First-principles data

Al, -2.4% [111] uniaxial strain by OFR2 => N(E) within ~0.2 eV of E_F 0.368 states/eV per atom, ⟨v_F⟩ 14.69 10⁵ m/s, unscreened plasma energy averaged over polarisation directions 12.21 eV, ħω_p,ab 12.37 eV, Drude plasma frequency for light polarized along c 11.89 eV, bulk resistivity × MFP, directional mean 5.191 10⁻¹⁶ Ω m² [observed: unstrained Al (Fm-3m): plasma energy 14.98 eV, plasma energy 15 eV, plasma energy 12.3 eV (Drude fit to optical data), product of resistivity and mean free path 7.6 10⁻¹⁶ Ω m² (single crystal, by Fuchs' model, residual resistivity against thickness)]
NiAgGaAl [F-43m] by r²SCAN => E_form -0.12 eV/atom
Cs3RbAu2Sb2 [Pm] by PBEsol+D3(BJ) (remark: doubtful: it relaxed to a cell whose proportions differ from the given one's by over 8%) => E_form -0.49 eV/atom
La2NiAs2 [I4/mmm] by MACE-MPA-0 (machine-learned potential) => min. optical phonon freq. at Γ (imag. as negative) 43.53 cm⁻¹
Hg4Se3Te [Pmm2] by PET-OMat-S (machine-learned potential) (remark: without LO-TO splitting) => highest optical phonon frequency at Γ 155 cm⁻¹
LiPdGa2 [Fm-3m] by MS2 => N(E) within ~0.2 eV of E_F 0.212 states/eV per atom, ⟨v_F⟩ 11.09 10⁵ m/s
SnSi2 [I-4m2], at 4 GPa by GGA-PBEsol => min. optical phonon freq. at Γ (imag. as negative) 54.36 cm⁻¹, average lattice thermal conductivity at 300 K 33.43 W/m-K, phonon thermal conductivity κ_ph in the plane normal to c at 300 K 37.64 W/m-K, lattice thermal conductivity (κ_xx + κ_yy + κ_zz)/3 at 300 K with one isotope per element 36.54 W/m-K
La3LuO6 [P3m1], +3.6% [0001] uniaxial strain by GGA-PBEsol (remark: without LO-TO splitting) => highest optical phonon frequency at Γ 528 cm⁻¹
PbAg2Se2 [I4/mmm] by HSE => photon energy at which the absorption coefficient reaches 10 μm⁻¹ 1.480 eV, 589 nm reflectivity 40.02 %, index of refraction at 589 nm 4.023, k at 589 nm 1.264, index of refraction at 193 nm 1.389, k at 193 nm 1.520
CdSiP2 chalcopyrite, +1.5% [100] uniaxial strain by HSE => atomic volume 21.3 Å³ per atom
1T-TiS2 [P-3m1] by r2SCAN+rVV10 => atomic volume 19.2 Å³ per atom [observed: volume 19.14 Å³/atom (diffraction)]
CaMgTl2BrCl5 [P1], at 3 GPa by r²SCAN (remark: without LO-TO splitting) => highest optical phonon frequency at Γ 330 cm⁻¹